Computed values

Compound & Symmetry & expt. & Method & Volume [Å³/atom] \\
\hline
cubic Rb₂NaRhF₆ & Fm3̄m, #225 & volume 15.31 Å³/atom (diffraction) & r²SCAN & 15.2 \\